* Ga6As2PSb3 (P31m): DFT (LDA) cell volume per atom 25 Å^3/atom
* CoFe (R-3m): DFT-PBE cell volume per atom 11 Å^3/atom [lab value: CoFe (Pm-3m): volume = 11.66 Å³/atom (diffraction)]
* Al3P2As (Imm2): DFT-PBEsol cell volume per atom 21 Å^3/atom
* Cd2SeTe (P3m1): MACE-MPA-0 (machine-learned potential) cell volume per atom 34 Å^3/atom
* Cu3Se2 (P-421m): DFT-PBE cell volume per atom 18 Å^3/atom [lab value: volume = 17.56 Å³/atom (diffraction)]
* Pb10ZnCdTe12 (C2/m): MACE-MPA-0 (machine-learned potential) cell volume per atom 34 Å^3/atom
* Li2H2SeO5 (P21): DFT-PBEsol cell volume per atom 11 Å^3/atom [lab value: volume = 11.30 Å³/atom (293 K, diffraction)]
* indium antimonide: DFT-PBE cell volume per atom 37 Å^3/atom [lab value: volume = 34.12 Å³/atom (diffraction)]
* Al5Cu4Ni (C2/m): SevenNet-0 (machine-learned potential) cell volume per atom 14 Å^3/atom
* Si3C (R3m): DFT-PBE cell volume per atom 15 Å^3/atom
* InGaN2 (I-42d): MACE-MPA-0 (machine-learned potential) cell volume per atom 14 Å^3/atom
* HZO (Pmmn): DFT-PBE cell volume per atom 11 Å^3/atom